Calculated properties

HSE06@PBE predicts that magnesium zinc oxide (MgZn3O4) in P3m1, trigonal (+2% (0001) biaxial strain, out-of-plane dimension fixed) has a calculated smallest direct gap of 2.902 eV. In the lab, Mg0.25Zn0.75O (alloy, wurtzite, P63mc) shows a band gap of 3.8 eV (film, 300 K, optical absorption).

PBE+U predicts that tetragonal BaTiO3 in P4mm (+0.8% biaxial strain in the (100) plane) has a lowest optical phonon at the zone centre (negative if imaginary) of 33.01 cm⁻¹.

WC predicts that PbSiS3 in R3c, rhombohedral (+1% [0001] uniaxial strain) has an energy relative to the unstrained cell of 0.061 meV/atom and a uniaxial stress, positive in tension of 0.118 GPa.

PBE predicts that Sn2GeSi2 in R3m, rhombohedral has an energy of formation of 0.20 eV/atom.

PBEsol gives cobalt platinum silicide (Co2PtSi6) in Immm, orthorhombic ((100) in-plane biaxial strain of -1.5%) a lattice constant a of 3.868 Å, a lattice constant b of 5.510 Å, a lattice constant c of 11.25 Å, a density of 6.667 g/cm³, a mean distance to the nearest neighbour of 2.304 Å and a shortest distance from Si to its first shell of neighbours of 2.278 Å.

PBEsol predicts that Al2AsSb in R3m, rhombohedral has an elastic constant C13 of 33.07 GPa, an elastic constant C33 of 121.9 GPa and an elastic constant C44 of 30.00 GPa.

PBE0@PBE predicts that SnSiO4 in C2, monoclinic has a calculated smallest direct gap of 5.441 eV.

PBE predicts that HfSn3O8 in Cmmm has a hole mass (harmonic mean over directions) of 1.633 m_e.